Simulation summary

C14 Os2Zr, Hf_Zr center, substitution level 1/12; rev-vdW-DF2; D(E) averaged from about 0.4 eV below to about 0.4 eV above EF 0.895 states/eV per atom
Sn2GeSi [P3m1], Ga substituting for Si (next to 1 Si and 3 Sn), 25% Ga; DFT (LDA); D(E) averaged from about 0.4 eV below to about 0.4 eV above EF 0.179 states/eV per atom
c-BN, neutral Va_N center, 32-site supercell; r2SCAN+rVV10; net μ_spin per cell 1 μ_B; maximum local spin moment 0.070 μ_B
zinc blende MgO(110) surface, t_film = 11.4 Å; DFT-PBE; IP 5.49 eV; vs measured: MgO (Fm-3m): ionisation energy 6.7 eV (MIES)
delafossite AlAgO2(11-20) surface [R-3m], t_film = 5.8 Å; DFT-PBEsol; IP 5.28 eV
GeSb2Se2Te2 [R3m]; r2SCAN+rVV10; orientationally averaged effective hole mass (harmonic average) 0.932 m_e
HfTi2VO8 [Pm], neutral O vacancy (site 8 of 8), 24-atom cell; SCAN; net μ_spin per cell 2 μ_B; maximum local spin moment 0.966 μ_B
SrHfCO [R3m], (11-20) surface, 3.4 Å film; HSE06@PBE; conduction band minimum below the vacuum level 2.04 eV
Ge3Si [Cm]; GFN1-xTB (tight binding); mean atomic volume 23.7 Å³ per atom
PdCo5NiAgIn4 [Pmm2]; DFT (LDA) (remark: doubtful: it includes the strain energy of another functional's geometry); enthalpy of formation 0.27 eV atom⁻¹
WC-type NbN [P-6m2]; DFT (r2SCAN); enthalpy of formation -1.33 eV atom⁻¹; vs measured: NbN (ε, hexagonal, P63/mmc): formation enthalpy -234 kJ/mol
beta-Mg2SiO4; hybrid DFT (HSE06); theoretical largest spacing between adjacent energy levels near the Fermi level 6.497 eV; theoretical HOMO-LUMO energy gap ΔEHL 6.497 eV; vs measured: Mg2SiO4 (forsterite, Pnma): optical gap 7.5 eV (single crystal, onset of absorption, possibly excitonic, band gap may be higher, optical transmission)
ZnHgCdTe3(010) surface [Imm2], t_film = 6.9 Å; DFT (LDA); IP 5.35 eV
cubic SnBaO3, neutral Va_Ba center, 40-site supercell; DFT-PBE; theoretical largest spacing between adjacent energy levels near the Fermi level 0.413 eV; theoretical HOMO-LUMO energy gap ΔEHL 0.000 eV; vs measured: undoped SnBaO3 (cubic perovskite, Pm-3m): band gap 2.99 eV (single crystal, 297 K, indirect, optical transmission)
RuIr [P-6m2], neutral H interstitial, 36-atom cell; DFT-PBEsol; D(E) averaged from about 0.4 eV below to about 0.4 eV above EF 0.932 states/eV per atom
HfZr3Ti2N6 [Amm2], O substituting for N (site 5 of 6), 16.7% O; DFT-PBEsol; D(E) averaged from about 0.4 eV below to about 0.4 eV above EF 0.378 states/eV per atom
CdPb4S4Se [Cm], P_S center (site 3 of 4), dopant: P, 8.33%; DFT-PBEsol; unit-cell parameter a 13.62 Å; b 4.099 Å; c 10.20 Å; doped-site bond distance d_avg, averaged over the 6 nearest neighbours 2.832 Å; volumetric strain based on volume per atom -0.563 %
Ag5Cl3Br2 [Immm]; DFT-PBE; effective mass of electrons 0.23 m_e
GeSi2C2Sn [I-4m2], neutral Si vacancy, 30-atom cell; BLYP; D(E) averaged from about 0.4 eV below to about 0.4 eV above EF 0.175 states/eV per atom
CuAgMg2As2(001) surface [P-4m2], t_film = 6.6 Å; DFT-PBE (remark: doubtful); D(E) averaged from about 0.2 eV below to about 0.2 eV above EF 0.079 states/eV per atom
TiGe2 [Immm]; PET-OMat-S (machine-learned potential); mean atomic volume 16.3 Å³ per atom; vs measured: TiGe2 (Fddd): volume 15.97 Å³/atom (diffraction)
Sb, (0001) film, about 15 Å thick; AM05; D(E) averaged from about 0.2 eV below to about 0.2 eV above EF 0.121 states/eV per atom
BiScO2Te [I4mm], Pb_Bi center, substitution level 1/5; DFT-PBE; theoretical largest spacing between adjacent energy levels near the Fermi level 0.603 eV; theoretical HOMO-LUMO energy gap ΔEHL 0.000 eV
Co3SeSi2S [R3m], neutral Co_Si center (8-fold site), pure-element reservoirs, 28-atom supercell; DFT-PBEsol; energy of formation 1.26 eV